Simulation summary

SiTe (R3m, No. 160)
functional: r²SCAN+rVV10
volume: 25 Å³/atom

olivine-type Ca2GeO4
functional: r2SCAN
volume: 14 Å³/atom
observed: volume 14.46 Å³/atom (295 K, diffraction)

Ag2HgGeTe3Se (Cm, No. 8)
functional: r²SCAN+rVV10
volume: 30 Å³/atom

PbMg8Zn3Te12 (P1, No. 1)
functional: r²SCAN+rVV10
volume: 33 Å³/atom

LuIrSi (Pnma)
functional: r2SCAN
volume: 17 Å³/atom
observed: volume 16.97 Å³/atom (diffraction)

CsHf2Br9 (P2/c, No. 13)
functional: r²SCAN+rVV10
volume: 33 Å³/atom

HSiAsO3 (Pnma, No. 62)
functional: r²SCAN+D4
volume: 14 Å³/atom

CaBe8Cd7Ge16P32 (I-4)
functional: r²SCANh
volume: 20 Å³/atom

RbBi3O4I2 (Amm2, No. 38)
functional: r2SCAN
volume: 24 Å³/atom

LaRuGeH (P4/nmm, No. 129)
functional: r2SCAN
volume: 17 Å³/atom

AgZn2InTe4 (I-4)
functional: r2SCAN
volume: 31 Å³/atom

LuScSiO5 (C2/c, No. 15)
functional: r2SCAN
volume: 12 Å³/atom

LaRuSi2 (P21/m, No. 11)
functional: r2SCAN
volume: 19 Å³/atom

NaLaP2S6 (P-31c, No. 163)
functional: r2SCAN
volume: 26 Å³/atom

LaNbN2 (R-3m, No. 166)
functional: r2SCAN
volume: 14 Å³/atom

CaPt3Al2 (P6/mmm, No. 191)
functional: r2SCAN
volume: 18 Å³/atom